Mg₂V₂O₇ [C2/m, no. 12] was studied in HSE, where its calculated widest gap in the density of states around EF equals 4.141 eV and its calculated energy gap between occupied and unoccupied states equals 4.141 eV.
Within r2SCAN+D3(BJ)-ATM, neutral antisite arsenic on the aluminum sublattice (As_Al) in ordered In₀.₇₅Al₀.₂₅As [I4̄2m, no. 121] (cell size N_atoms = 40) is found to have a calculated widest gap in the density of states around EF of 0.500 eV and a calculated energy gap between occupied and unoccupied states of 0.500 eV.
Within OFR2, Cs₂BaThS₄ [P2/m, no. 10] is found to have a calculated widest gap in the density of states around EF of 2.245 eV and a calculated energy gap between occupied and unoccupied states of 2.245 eV.
Copper on the silver site (Cu_Ag) in AgNCO [Cmcm, no. 63] (doped with 25% copper) was studied in CAM-B3LYP, where its calculated widest gap in the density of states around EF equals 6.366 eV and its calculated energy gap between occupied and unoccupied states equals 6.366 eV. Measurements on undoped AgNCO (Cmcm) find an optical gap of 4.0 eV (optical).
Lu substituting for Bi in skippenite (Bi2Se2Te) [R-3m] (12.5% Lu) was studied in HISS+SOC, where its calculated widest gap in the density of states around EF equals 0.708 eV and its calculated energy gap between occupied and unoccupied states equals 0.708 eV. When undoped Bi2Se2Te (alloy, R-3m) is measured, the band gap is 0.25 eV (ARPES at 10-80 K).
Within RS-DDH, yttrium on the bismuth site (Y_Bi) (site 2 of 2) in SrBi₂O₄ [C2/m, no. 12] (substitution level 1/8) is found to have a calculated widest gap in the density of states around EF of 4.093 eV and a calculated energy gap between occupied and unoccupied states of 4.093 eV.
Tellurium on the hafnium site (Te_Hf) in HfS₃ [P2₁/m, no. 11] (doped with 12.5% tellurium) was studied in DD-r2SCANH+SOC (remark: doubtful: the cells may differ in a second way, such as a distortion that only some of them made, so their differences needn't come from the stated change), where its calculated widest gap in the density of states around EF equals 2.277 eV and its calculated energy gap between occupied and unoccupied states equals 2.277 eV. As measured, undoped HfS3 (monoclinic P2_1/m, P21/m) has a band gap of 2.45 eV (single crystal, UV-VIS absorption).
Within HSE, a neutral N vacancy (site 2 of 8) in YSc4In3N8 [Pm] (32-atom cell) (remark: doubtful: the moment doesn't fit the electron count, so bands are partly filled on this k-mesh) is found to have a calculated widest gap in the density of states around EF of 1.614 eV, a calculated energy gap between occupied and unoccupied states of 0.000 eV, a net μ_spin per cell of 0.500 μ_B and a largest local magnetic moment (spin contribution) of 0.050 μ_B.
Mercury on the gallium site (Hg_Ga) in AgCuInGaTe₄ [I4̄, no. 82] (doped with 12.5% mercury) was studied in HSE, where its calculated widest gap in the density of states around EF equals 0.992 eV and its calculated energy gap between occupied and unoccupied states equals 0.000 eV.
Within HSE03, tantalum on the tungsten site (Ta_W) in Na₂WO₄ [I4₁/amd, no. 141] (substitution level 1/4) is found to have a calculated widest gap in the density of states around EF of 5.293 eV, a calculated energy gap between occupied and unoccupied states of 0.323 eV, a net μ_spin per cell of 1 μ_B and a largest local magnetic moment (spin contribution) of 0.234 μ_B.
A neutral vacant selenium site (Va_Se) (site 1 of 3) in Zn₆SSe₅ [Pmm2, no. 25] (cell size N_atoms = 24) was studied in LDA, where its calculated widest gap in the density of states around EF equals 1.137 eV and its calculated energy gap between occupied and unoccupied states equals 1.137 eV.
ordered Hf₀.₅Ti₀.₅SiO₄ [Pm, no. 6] was studied in B3LYP, where its calculated widest gap in the density of states around EF equals 3.774 eV and its calculated energy gap between occupied and unoccupied states equals 3.774 eV.